With OFR2, we obtain for CdPO<sub>2</sub>Cl (P2<sub>1</sub>/m, monoclinic) a m<sub>e</sub>* of 1.18 m₀.
Calculations on Au2CS3 (P21/m) with optB88-vdW yield a computed minimum direct energy gap of 0.643 eV.
Calculations on ZnSe (I4/m, tetragonal) with RS-DDH+SOC yield a computed electronic band gap of 2.6 eV. In experiments on ZnSe (phase not stated), the band gap is 2.8 eV (77 K).
With TM, we obtain for MgLiKS<sub>2</sub> (I-4m2, tetragonal) a ΔE<sub>f</sub> of -1.4 eV per atom.
With HSEsol, we obtain for ordered Hg<sub>0.2</sub>Zn<sub>0.8</sub>S<sub>0.2</sub>Te<sub>0.8</sub> (R3m, rhombohedral) a computed electronic band gap of 0.7 eV.
Calculations on In<sub>3</sub>Se (R-3m, rhombohedral) with r2SCAN yield a density of states within about 0.2 eV of the Fermi energy of 0.348 states/eV per atom, an average v<sub>F</sub> of 9.128 10⁵ m/s, a Drude ħω_p (rms average over x, y and z) of 5.652 eV, a ħω_p,ab of 5.659 eV, an intraband plasma energy for polarisation parallel to the c axis of 5.636 eV and a bulk resistivity × MFP, directional mean of 15.45 10⁻¹⁶ Ω m².
Calculations on ordered Na<sub>0.75</sub>Li<sub>0.25</sub>HS (P1, triclinic) (in the unit cell of Na<sub>3</sub>LiH<sub>4</sub>Se<sub>4</sub>) with DD-PBE0 yield a computed electronic band gap of 6.0 eV.
With PBEsol, we obtain for Ga<sub>2</sub>O<sub>3</sub> (R-3, rhombohedral) (remark: without LO-TO splitting) a maximum zone-center phonon frequency (no LO-TO splitting) of 663 1/cm. As measured, Ga2O3 (monoclinic beta, C2/m) has a highest zone-centre phonon of 766.9 cm⁻¹ (single crystal, 293 K, polarized micro-Raman).